Calculated properties

Crystal	Space group	System	measured	Method	Remark	Result
2H-WSe₂	-	-	volume = 20.26 Å³/atom (diffraction)	optB88-vdW	-	atomic volume 21.3 Å³ per atom
Eu₂Mn₅Al₁₂	R3̄m	-	-	PBE+U	-	lattice parameter along the a axis 9.154 Å; unit-cell edge length c 13.18 Å
RuCo	R3̄m	-	-	DFT-PBEsol	not the ground state	D_calc 11.21 g/cm3; mean nearest-neighbor separation 2.540 Å; lattice parameter along the a axis 2.579 Å; unit-cell edge length c 12.35 Å; mean distance d_avg of the 12 nearest atoms from the Ru site 2.559 Å
Ba2ZrTiO6	P4/mmm	-0.8% uniaxial strain along [001]	-	DFT-PBE	-	lattice parameter along the a axis 5.834 Å; unit-cell edge length c 4.121 Å; D_calc 6.035 g/cm3; mean nearest-neighbor separation 2.201 Å; min. Ba–1NN distance 2.916 Å; maximum first-shell bond length around barium 2.917 Å
CrF₂	P2₁/c	-	-	DFT-PBEsol	doubtful	directionally averaged hole effective mass (harmonic mean) 6.229 m_0
FeSe	Cmme	+1.5% [010] uniaxial strain	-	r2SCAN+rVV10	-	density of states N(E) averaged over approximately E_F ± 0.4 eV 0.332 states/eV per atom; largest single-site spin moment (m_max) 2.725 μ_B
WSiGe	P3₂12	-1.5% [0001] uniaxial strain	-	r2SCAN+D3(BJ)-ATM	-	strain energy 3.388 meV per atom; uniaxial normal stress (compression negative) -5.227 GPa
HfTi₃AlN₃	P6̄m2	-	-	rVV10	-	E_f -1.48 eV atom⁻¹
BaAs₂V₂O₈	R3̄	-	-	DFT-r2SCAN	-	computed E_CBM − E_VBM over the mesh k-points only (may exceed the true E_g, taken as 0 if below 0.1 eV) 0.80 eV
SnGe₂STe₂	Cm	-1% [010] uniaxial strain	-	DFT (LDA)	-	computed bandgap energy 0.46 eV
ordered Sc₀.₅Al₀.₅N	P4/mmm	biaxial ε_∥ = +1.5%, (100) plane	-	GW (G₀W₀@PBE)	-	computed min. direct gap 1.700 eV
InGaAl2N4	Cm	-2% biaxial strain in the (001) plane	-	HSE06@PBE	-	computed bandgap energy 2.97 eV
K₂BiAsSnS₆	P3	-	-	HSE06@PBE	-	computed min. direct gap 2.245 eV
HfNb2WN2	P4mm	-	-	PET-OMat-S (machine-learned potential)	-	E_f -0.62 eV atom⁻¹
Bi₃AsSe₃Te₃	R3m	-	-	r2SCAN+D4	doubtful: it includes the strain energy of another functional's geometry	E_f -0.26 eV atom⁻¹
LaEuP₂O₈	I4̄m2	biaxial ε_∥ = +1%, (110) plane	-	DFT-PBEsol	-	strain perpendicular to the (110) plane -1.559 %
AsSbSe2Te	-	sheet	-	HSE03	-	computed min. direct gap 0.969 eV
ordered SnSSe₀.₅Te₀.₅	P3m1	biaxial ε_∥ = -2%, (0001) plane	-	PBE+D3(BJ)	-	atomic volume 24.6 Å³ per atom
Pb₂LaNbO₆	P4/mmm	-	-	DFT-PBEsol	-	atomic volume 15.9 Å³ per atom
WTe₂	-	2D sheet, uniaxial strain ε_yy = -1.6%, y in-plane and ⊥ shortest lattice vector	-	DFT-PBEsol	-	strain energy 2.977 meV per atom; uniaxial membrane stress (negative in compression) -1.633 N/m
TaSi₅Ge₆	C2	-	-	GFN1-xTB (tight binding)	-	compression modulus 77 GPa
WOSe	P6̄m2	-4.5% [0001] uniaxial strain	-	DFT-HSE06	doubtful: the step to a band edge, which was taken from another method's bands, may not hold here	computed bandgap energy 0.00 eV
KCoF₃	P4/mmm	-3% [100] uniaxial strain	unstrained KCoF3 (Pm-3m): volume = 13.49 Å³/atom (diffraction)	SevenNet-l3i5 (machine-learned potential)	-	atomic volume 13.5 Å³ per atom
ordered Sn₀.₂₅Si₀.₂₅Ge₀.₅	P4̄m2	-	-	r2SCAN+rVV10	-	atomic volume 24.6 Å³ per atom